formula & space group & case & method & remark & result & expt. \\
\hline
lanthanum bismuth selenide (La3Bi2Se) & Immm & using the La3Bi2Te cell parameters & PBEsol & without LO-TO splitting & highest zone-center phonon 132 cm-1 & - \\
Zr-Ga-Zn compound Zr6GaZn & P-6m2 & - & PET-OMat-S (machine-learned potential) & - & elastic constant C44 50.06 GPa; Poisson's ratio (Hill average) 0.316; longitudinal speed of sound in a polycrystal 4.675 km/s; transverse speed of sound in a polycrystal 2.424 km/s; elastic Debye temperature 293.7 K & - \\
rocksalt sodium fluoride & - & - & PBEsol & - & Poisson's ratio (Hill average) 0.234; longitudinal speed of sound in a polycrystal 5.712 km/s; transverse speed of sound in a polycrystal 3.364 km/s; elastic Debye temperature 477.9 K & Poisson's ratio 0.24, longitudinal speed of sound 5.67 km/s (298 K), transverse speed of sound 3.323 km/s (NaCl structure, polycrystal, derived from elastic constants and density, VRH average), Debye temperature 492 K (from elastic constants at 4.2 K) \\
scandium hafnium nitride (ScHfN2) & R-3m & - & HSE06 & - & density of states within about 0.2 eV of the Fermi level 0.191 states/eV per atom; mean Fermi velocity 9.842 10⁵ m/s & - \\
Y-Cu-Zn compound YCuZn5 & P4/mmm & - & HSE06 & - & bulk modulus 69 GPa & - \\
Tl2SCl4IBr & I4mm & - & PBEsol & - & electron effective mass 0.39 m_e & - \\
BeCd3SeTe3 & Cm & - & PET-OMAD-S (machine-learned potential) & - & bulk modulus 45 GPa & - \\
potassium zirconium oxide (KZrO3) & C2/m & - & PBEsol & - & static dielectric constant 13.2 & - \\